Calculated properties

shandite-type Ni3Sn2S2 in R-3m / SevenNet-l3i5 (machine-learned potential) / volume: 16.9 Å³ per atom; vs experiment: volume 16.19 Å³/atom (diffraction)
TiVB2 in P4/mmm / MACE-MPA-0 (machine-learned potential) / volume: 10.7 Å³ per atom
CdCN2 in R-3m, #166 / BLYP / volume: 14.3 Å³ per atom; vs experiment: volume 13.10 Å³/atom (diffraction)
sphalerite ZnTe, -0.5% equibiaxial strain in (110) / bond-order (force field) / volume: 27.2 Å³ per atom; vs experiment: unstrained ZnTe (F-43m): volume 28.22 Å³/atom (diffraction)
cubic BN / PET-OMAD-S (machine-learned potential) / volume: 5.9 Å³ per atom; vs experiment: volume 5.91 Å³/atom (diffraction)
wurtzite CdSe in P63mc, at 1 GPa / AM05 / volume: 27.8 Å³ per atom; vs experiment: CdSe (P63mc) at ambient pressure: volume 28.05 Å³/atom (diffraction)
SnSi3 in P3m1 / PBEsol / volume: 23.3 Å³ per atom
CaF2-type NiSi2, under 20 GPa / PBEsol / volume: 11.8 Å³ per atom; vs experiment: NiSi2 (Fm-3m) at ambient pressure: volume 13.17 Å³/atom (diffraction)
RhTa3 in Pm-3m / optB88-vdW / volume: 17.2 Å³ per atom
Al2PAs in P-4m2, -1% biaxial strain in the (001) plane / GFN1-xTB (tight binding) / volume: 21.2 Å³ per atom
C15 Pt2La in Fd-3m / PBEsol / volume: 19.4 Å³ per atom; vs experiment: volume 19.43 Å³/atom (diffraction)
Ti3Sb in P63/mmc / PBEsol / volume: 17.1 Å³ per atom; vs experiment: Ti3Sb (Pm-3n): volume 17.76 Å³/atom (diffraction)
diamond (C), under uniaxial strain of +1.6% in the [001] direction / r2SCAN / volume: 5.7 Å³ per atom; vs experiment: unstrained C (Fd-3m): volume 5.67 Å³/atom (diffraction)
zinc-blende ZnS in F-43m, #216 / PW91 / volume: 20.2 Å³ per atom; vs experiment: volume 19.78 Å³/atom (diffraction)
NbTa2C3 in P-3m1 / r2SCAN / volume: 11.2 Å³ per atom
ZnLa in Pm-3m, #221 / LDA / volume: 24.2 Å³ per atom; vs experiment: volume 26.37 Å³/atom (diffraction)